First-principles data

Task: estimate the GW (G0W0 from PBEsol) result for Sr₃ZnPtO₆ (R-3c, No. 167).
Answer: computed maximum bandgap in the neighbourhood of the Fermi energy 3.955 eV and computed HOMO-LUMO gap 3.955 eV

Task: estimate the r²SCANh result for a neutral fluorine vacancy defect (Vac_{F}) (site 2 of 3) in CsY₂F₇ (Cmmm, No. 65) (40-atom cell).
Answer: computed maximum bandgap in the neighbourhood of the Fermi energy 5.356 eV, computed HOMO-LUMO gap 1.775 eV, cell spin magnetic moment 1 Bohr magnetons and largest on-site spin moment 0.053 Bohr magnetons

Q: What does HSE06+D3(BJ) give for In₅Ga₃Se₈ (P3m1, No. 156)?
A: The computed maximum bandgap in the neighbourhood of the Fermi energy is 1.214 eV and the computed HOMO-LUMO gap is 1.214 eV.

Experiment gives undoped ZnTe (cubic, F-43m) a band gap of 2.2 eV (298 K).
Q: What does HSE06 hybrid DFT give for Si substituting for Zn in ZnTe (P6422) (3.7% Si)?
A: The computed maximum bandgap in the neighbourhood of the Fermi energy is 0.756 eV and the computed HOMO-LUMO gap is 0.756 eV.

Q: What does r2SCAN meta-GGA give for Sr₂Bi₂O₅ (P2₁/m, No. 11)?
A: The computed maximum bandgap in the neighbourhood of the Fermi energy is 2.682 eV and the computed HOMO-LUMO gap is 2.682 eV.

Q: What does HSE06 hybrid DFT give for a neutral zinc vacancy defect (Vac_{Zn}) (next to 4 S) in Cd₂Zn₂S₃Se (P2, No. 3) (32-atom cell)?
A: The computed maximum bandgap in the neighbourhood of the Fermi energy is 2.353 eV and the computed HOMO-LUMO gap is 0.000 eV.

Task: estimate the HSE06 hybrid DFT result for a nitrogen-for-oxygen substitution (N_{O}) in ScOF (Pnma, No. 62) (1 in 16).
Answer: computed maximum bandgap in the neighbourhood of the Fermi energy 3.055 eV, computed HOMO-LUMO gap 2.742 eV, cell spin magnetic moment 1 Bohr magnetons and largest on-site spin moment 0.741 Bohr magnetons

Task: estimate the LC-ωPBE result for Y2MnS4 (Cmc21) (remark: not the ground state).
Answer: computed maximum bandgap in the neighbourhood of the Fermi energy 6.254 eV, computed HOMO-LUMO gap 6.254 eV and largest on-site spin moment 4.566 Bohr magnetons

Q: What does r²SCANh give for a neutral selenium vacancy defect (Vac_{Se}) (next to 1 Mn and 3 Sb) in MnSb₄Se₇ (C2/m, No. 12) (36-atom cell) (remark: not the ground state)?
A: The computed maximum bandgap in the neighbourhood of the Fermi energy is 1.095 eV, the computed HOMO-LUMO gap is 1.095 eV, the cell spin magnetic moment is 15 Bohr magnetons and the largest on-site spin moment is 4.494 Bohr magnetons.

As measured, undoped GaTaO4 (P2/c) has a band gap of 4.61 eV (powder, diffuse reflectance).
Task: estimate the GGA-PBEsol result for a silver-for-tantalum substitution (Ag_{Ta}) in wolframite-type GaTaO₄ (P2/c, No. 13) (1 in 8).
Answer: computed maximum bandgap in the neighbourhood of the Fermi energy 2.506 eV and computed HOMO-LUMO gap 0.838 eV

Q: What does HSE06 hybrid DFT give for a neutral nitrogen vacancy defect (Vac_{N}) (next to 4 B) in AlBN₂ (P-4m2, No. 115) (32-atom cell)?
A: The computed maximum bandgap in the neighbourhood of the Fermi energy is 1.222 eV and the computed HOMO-LUMO gap is 0.000 eV.

As measured, SiO2 (phase not stated) has a band gap of 9.0 eV (300 K).
Q: What does DD-r²SCANH give for keatite (SiO2) (P43212)?
A: The computed maximum bandgap in the neighbourhood of the Fermi energy is 10.46 eV and the computed HOMO-LUMO gap is 10.46 eV.

Q: What does evGW@r²SCAN give for a neutral selenium vacancy defect (Vac_{Se}) (site 3 of 3) in Na₂Nb₂Se₃S (P3m1, No. 156) (32-atom cell)?
A: The computed maximum bandgap in the neighbourhood of the Fermi energy is 0.868 eV and the computed HOMO-LUMO gap is 0.868 eV.

Task: estimate the M05-2X result for InGa₅P₆ (R3, No. 146).
Answer: computed maximum bandgap in the neighbourhood of the Fermi energy 4.410 eV and computed HOMO-LUMO gap 4.410 eV

Q: What does HSE06 hybrid DFT give for Pb₇SnS₆Se₂ (P-1, No. 2)?
A: The computed maximum bandgap in the neighbourhood of the Fermi energy is 0.682 eV and the computed HOMO-LUMO gap is 0.682 eV.

Q: What does HSE06 hybrid DFT give for a neutral chlorine vacancy defect (Vac_{Cl}) in rorisite (CaFCl) (under +1.2% of biaxial strain in the (001) plane, 24-atom cell)?
A: The computed maximum bandgap in the neighbourhood of the Fermi energy is 4.944 eV, the computed HOMO-LUMO gap is 1.038 eV, the cell spin magnetic moment is 1 Bohr magnetons and the largest on-site spin moment is 0.019 Bohr magnetons.

Task: estimate the HISS result for a neutral Sn vacancy in Rb2SnSb2 (Ibam) (30-atom cell).
Answer: computed maximum bandgap in the neighbourhood of the Fermi energy 0.931 eV and computed HOMO-LUMO gap 0.931 eV

Experimentally, undoped SiC (15R, R3m) has a band gap of 3.02 eV (0 K).
Task: estimate the r2SCAN meta-GGA result for a niobium-for-silicon substitution (Nb_{Si}) (site 2 of 5) in 15R-SiC (1 in 20).
Answer: computed maximum bandgap in the neighbourhood of the Fermi energy 2.019 eV and computed HOMO-LUMO gap 0.000 eV

Q: What does HSE06 hybrid DFT give for a tin-for-gallium substitution (Sn_{Ga}) (site 1 of 2) in In₃GaO₆ (R-3, No. 148) (1 in 4)?
A: The computed maximum bandgap in the neighbourhood of the Fermi energy is 2.480 eV and the computed HOMO-LUMO gap is 0.000 eV.

Experiment gives S (Fddd) a band gap of 2.5 eV.
Q: What does rev-vdW-DF2 give for S (P212121)?
A: The computed maximum bandgap in the neighbourhood of the Fermi energy is 1.470 eV and the computed HOMO-LUMO gap is 1.470 eV.

Task: estimate the vdW-DF2 result for Cd₆SeTe₅ (P1, No. 1) (remark: doubtful: the result may owe much to the strain of another method's geometry).
Answer: computed maximum bandgap in the neighbourhood of the Fermi energy 0.290 eV and computed HOMO-LUMO gap 0.290 eV

When undoped MgSiO3 (enstatite, Pbca) is measured, the band gap is 8.8 eV (300 K, normal-incidence specular reflectance).
Task: estimate the HSE12s result for Fe substituting for Mg in bridgmanite (MgSiO3) (Pnma) (1 in 8).
Answer: computed maximum bandgap in the neighbourhood of the Fermi energy 5.601 eV, computed HOMO-LUMO gap 5.601 eV, cell spin magnetic moment 4 Bohr magnetons and largest on-site spin moment 3.611 Bohr magnetons

Q: What does HISS give for Al₆C₃N₂ (R-3m, No. 166)?
A: The computed maximum bandgap in the neighbourhood of the Fermi energy is 0.805 eV and the computed HOMO-LUMO gap is 0.805 eV.

Task: estimate the HSE06 hybrid DFT result for Cd substituting for Al in MgZrRhAl (F-43m) (1 in 8).
Answer: computed maximum bandgap in the neighbourhood of the Fermi energy 0.747 eV and computed HOMO-LUMO gap 0.000 eV

Task: estimate the HSE06 hybrid DFT result for Mg₂Zn₅O₇ (R-3m, No. 166).
Answer: computed maximum bandgap in the neighbourhood of the Fermi energy 3.478 eV and computed HOMO-LUMO gap 3.478 eV

In the lab, undoped SiSe2 (phase not stated) shows a band gap of 2.4 eV.
Q: What does HSE06+D3 give for Te substituting for Se in SiSe2 (C2/m) (1 in 24)?
A: The computed maximum bandgap in the neighbourhood of the Fermi energy is 2.814 eV and the computed HOMO-LUMO gap is 2.814 eV.

Task: estimate the r2SCAN meta-GGA result for a neutral Zn interstitial in Hg2Zn3S4Se (I-4m2) (30-atom cell).
Answer: computed maximum bandgap in the neighbourhood of the Fermi energy 0.554 eV and computed HOMO-LUMO gap 0.554 eV

Q: What does HSE06 hybrid DFT give for Ca₄Al₅NiO₁₃ (P1, No. 1) (close pair)?
A: The computed maximum bandgap in the neighbourhood of the Fermi energy is 3.417 eV, the computed HOMO-LUMO gap is 3.417 eV, the cell spin magnetic moment is 6 Bohr magnetons, the largest on-site spin moment is 2.084 Bohr magnetons and the pairwise interaction energy ΔE_int (positive = repulsive) is -0.041 eV.

Task: estimate the DD-RSH-CAM result for a copper-for-zinc substitution (Cu_{Zn}) in CdZn₂S₂Te (Imm2, No. 44) (25% Cu) (remark: doubtful: differences from other cells or methods may come from unequal k-meshes, smearings or other settings).
Answer: computed maximum bandgap in the neighbourhood of the Fermi energy 1.367 eV

Task: estimate the DFT-LDA result for a chlorine-for-oxygen substitution (Cl_{O}) (site 4 of 4) in Ba₃Sn₂O₇ (Cmmm, No. 65) (1 in 14).
Answer: computed maximum bandgap in the neighbourhood of the Fermi energy 0.926 eV and computed HOMO-LUMO gap 0.000 eV

Task: estimate the HSE06 hybrid DFT result for a neutral mercury vacancy defect (Vac_{Hg}) (next to 1 S and 3 Te) in Hg₂Zn₄STe₅ (Cm, No. 8) (36-atom cell).
Answer: computed maximum bandgap in the neighbourhood of the Fermi energy 1.076 eV and computed HOMO-LUMO gap 0.000 eV

Q: What does LAK give for a strontium-for-potassium substitution (Sr_{K}) in K₂LiAlH₆ (Fm-3m, No. 225) (1 in 8)?
A: The computed maximum bandgap in the neighbourhood of the Fermi energy is 3.180 eV and the computed HOMO-LUMO gap is 0.000 eV.